formula; symmetry; case; method; remark; result; observed
WO3; P1; -1.5% biaxial strain in the (001) plane; GGA-PBE; doubtful; electron effective mass 2.30 m₀; unstrained WO3 (P21/c): electron mass = 0.9 m_e (298 K, approximate value)
hexagonal Hf3Si3N8; P-6, #174; -; GGA-PBEsol; -; electron effective mass 0.43 m₀; -
tetragonal Al7As6Sb; I-4m2, #119; -; GGA-PBEsol; -; electron effective mass 0.34 m₀; -
YSc2InN4; R3m; -; DFT-LDA; -; orientationally averaged effective hole mass (harmonic average) 0.401 m₀; -
monoclinic WMoS3Te; P21/m, #11; -; rVV10; -; lowest q = 0 optical phonon frequency ν_opt (minus sign if imaginary) 21.12 cm^-1; -
MgCdSn2O6; R3; -; mBJ; -; computed E_g 3.44 eV; -
rhombohedral KAsF6; R-3; -; GW (G0W0@PBE); -; computed E_g 9.68 eV; -
rhombohedral Nb-Ta-Ru compound Nb2Ta3Ru3; R-3m, #166; at 3 GPa; GGA-PBE; -; "a 5.980 Å; lattice parameter c 12.86 Å; theoretical density 12.91 g/cm3; mean NN distance 2.751 Å; shortest Ta–neighbor distance in the first coordination shell 2.751 Å; longest Ta–neighbour distance in the first coordination sphere 2.990 Å"; -
Ca2AuN; Fm-3m; -; GGA-PBE; -; ΔH_f -0.26 eV atom⁻¹; -
orthorhombic Mn-Cr-Co compound Mn2CrCo; Pmm2, #25; -; PET-OMat-S (machine-learned potential); -; ΔH_f 0.03 eV atom⁻¹; -
löllingite-type RuAs2; -; -0.75% uniaxial strain along [010]; GGA-PBE; -; mean atomic volume 17.2 Å3/atom; unstrained RuAs2 (Pnnm): volume = 16.61 Å³/atom (diffraction)
CdHgZnSe3; Imm2; -; GGA-PBEsol; -; lowest q = 0 optical phonon frequency ν_opt (minus sign if imaginary) 27.62 cm^-1; -